Simulation summary

Crystal	Symmetry	measured	Method	Result
Ag2MnAlS4	I-4	-	r2SCAN meta-GGA	manganese site moment 3.90 μ_B; sulfur site moment -0.05 μ_B
NaAsS2	P21/c	band gap 2.23 eV	HSE06 hybrid DFT	theoretical electronic band gap 2.02 eV
MgAu14Ga	P4/mmm	-	r2SCAN meta-GGA	Bader volume averaged over Mg sites 5.5 Å^3; Bader volume averaged over Au sites 18.5 Å^3; Bader volume averaged over Ga sites 12.8 Å^3
Zr5O2N5	Cm	-	r2SCAN meta-GGA	volume 12.0 Å³ per atom
NpNiSi3	I4mm	-	r2SCAN meta-GGA	occupation n_3p per Si atom 2.6; occupied Si 3p band centre relative to E_F -4.39 eV
Cs2HgPb	Cmcm	-	r2SCAN meta-GGA	average net Bader charge per Cs atom 0.67 e; average net Bader charge per Hg atom -0.53 e; average net Bader charge per Pb atom -0.80 e
Rb2NaNbSe4	Fddd	-	r2SCAN+rVV10	valence-band separation E_v1 − E_v2 0.00 eV
Ag2PdBr2Cl2	Cmce	-	r2SCAN+rVV10 shifted to the HSE06 gap	real part of the refractive index for E ∥ a at 589 nm 2.54; n_b(589 nm) 2.40; refractive index at 589 nm for light polarized along c 2.44